Simulation summary

1. InHf₂C MAX phase, at 8 GPa: DFT-PBEsol resistivity at 300 K 11 μΩ cm [measured: InHf2C (211 MAX phase, P63/mmc) at ambient pressure: resistivity 55 μΩ cm (300 K)]
2. Sn₃Cd₅Se₈ [R3̄m], +3% biaxial strain in the (0001) plane: hybrid DFT (HSE06) calculated band gap 0.0 eV
3. CuPtMo₆ [Pm3̄]: DFT (r2SCAN) volume 15 Å³ per atom
4. CaCu5-type Pt₅Sr: DFT (LDA) volume 18 Å³ per atom [measured: volume 18.35 Å³/atom (diffraction)]
5. Sn₃AlC₃N [Pm]: hybrid DFT (HSE06) mean distance from the Al site to its 4 nearest neighbours 2.037 Å
6. Pt₃HfS₈ [P3̄m1], +1.5% biaxial strain in the (0001) plane: optB88-vdW energy relative to the unstrained cell 5.381 meV/atom, mean in-plane stress, positive in tension 2.869 GPa
7. 27R-SiC [R3m], +3% uniaxial strain along [1-100]: MEAM (force field) lowest optical phonon at the zone centre (negative if imaginary) 74.58 cm⁻¹
8. AgLi₂AsS₄ [I4̄2m]: PET-OMat-S (machine-learned potential) lowest optical phonon at the zone centre (negative if imaginary) 52.72 cm⁻¹
9. MgLiNaSe₂ [P3m1], on the lattice of NaLiMgS2: HSE06+BSE refractive index at 589 nm with excitons 2.405
10. Sc3N2 [R-3m]: r²SCAN+SOC density of states within about 0.2 eV of the Fermi level 0.570 states/eV per atom
11. ordered Sr₀.₅Ca₀.₅O [P4/mmm]: PET-OMat-S (machine-learned potential) (remark: without LO-TO splitting) highest zone-center phonon frequency 368 cm⁻¹
12. Ag3Sb [Pmmn]: DFT (r2SCAN) volume 19 Å³ per atom [measured: volume 19.03 Å³/atom (diffraction)]
13. Na2TlCl3 [Immm]: hybrid DFT (HSE06) (remark: doubtful) hole mass (harmonic mean over directions) 0.779 m_e
14. AlHg₂CuSe₄ [I4̄2m]: DFT (r2SCAN) (remark: without LO-TO splitting) highest zone-center phonon frequency 335 cm⁻¹
15. PtKRbC₂ [P3m1]: PET-MAD-S 1.6 (machine-learned potential) formation energy -0.2 eV per atom
16. Ta₄Ti [R3̄m]: DFT-PBEsol resistivity times mean free path, ρλ (in the basal plane) 5.676 10⁻¹⁶ Ω m², resistivity times mean free path, ρλ (along c) 5.693 10⁻¹⁶ Ω m², Poisson's ratio (Hill average) 0.367, longitudinal speed of sound in a polycrystal 4.205 km/s, transverse speed of sound in a polycrystal 1.926 km/s, elastic Debye temperature 249.4 K